Task: estimate the HSE06 result for Ga2AlNP2 (space group I-4m2) (-2.4% biaxial strain in the (001) plane).
Answer: computed band gap 1.3 eV

Q: What does evGW0@r2SCAN give for Ga2Tl2S3Te (space group P3m1) (at 2 gigapascals)?
A: The computed band gap is 0.7 eV.

Q: What does r2SCAN+rVV10 give for AlFe (space group Imma) (+2% biaxial strain parallel to (001))?
A: The computed band gap is 0.0 eV.
Experimentally, unstrained AlFe (Pm-3m) has a band gap of 0 eV (metallic, no gap).

Q: What does GW (G0W0 from PBE) give for CaNaP (space group F-43m)?
A: The computed band gap is 2.8 eV.